CaTlLiO3 (space group C2/m) was studied in r2SCAN, where its average volume per atom equals 13 Å³/atom.
Within r2SCAN, BeLi2O2 (space group P-3m1) is found to have an average volume per atom of 7 Å³/atom.
RhNa3Si (space group P4/nmm) was studied in r2SCAN, where its average volume per atom equals 26 Å³/atom.
Mg2SrRaSe4 (space group Cm) was studied in PBEsol, where its average volume per atom equals 28 Å³/atom.
AlLaSi2 (space group P-3m1) was studied in r2SCAN+rVV10, where its average volume per atom equals 22 Å³/atom. In the lab, it shows a volume of 21.80 Å³/atom (diffraction).
Within r2SCAN, NaPH2 (space group Imm2) is found to have an average volume per atom of 15 Å³/atom.
Within r2SCAN+rVV10, cubic K2TeCl6 is found to have an average volume per atom of 28 Å³/atom. In experiments on it, the volume is 28.96 Å³/atom (diffraction).
Within r2SCAN+rVV10, KGeCl2F (space group P21/m) is found to have an average volume per atom of 27 Å³/atom.
InSb2S4Cl (space group C2/m) was studied in HSE06+D3, where its average volume per atom equals 23 Å³/atom. As measured, InSb2S4Cl (C2/m) has a volume of 24.32 Å³/atom (293 K, diffraction).
β-K2CO3 (space group C2/c) was studied in HSE06, where its average volume per atom equals 16 Å³/atom. When K2CO3 (P21/c) is measured, the volume is 15.66 Å³/atom (diffraction).
TlLi6Po (space group R-3m) was studied in r2SCAN, where its average volume per atom equals 19 Å³/atom.
Within r2SCAN, BiRbF6 (space group R-3) is found to have an average volume per atom of 17 Å³/atom. As measured, it has a volume of 16.93 Å³/atom (diffraction).
Within HSE06, Li2Be(CN2)2 (space group P42/mcm) is found to have an average volume per atom of 13 Å³/atom.
ReBi2LuO8 (space group C2) was studied in r2SCAN, where its average volume per atom equals 21 Å³/atom.
VSi2 (space group Fddd) was studied in r2SCAN, where its average volume per atom equals 13 Å³/atom. In the lab, VSi2 (P6422) shows a volume of 12.82 Å³/atom (diffraction).
Within r2SCAN+D4, SbSI (space group P3m1) is found to have an average volume per atom of 31 Å³/atom. Experiment gives SbSI (Pnma) a volume of 29.49 Å³/atom (diffraction).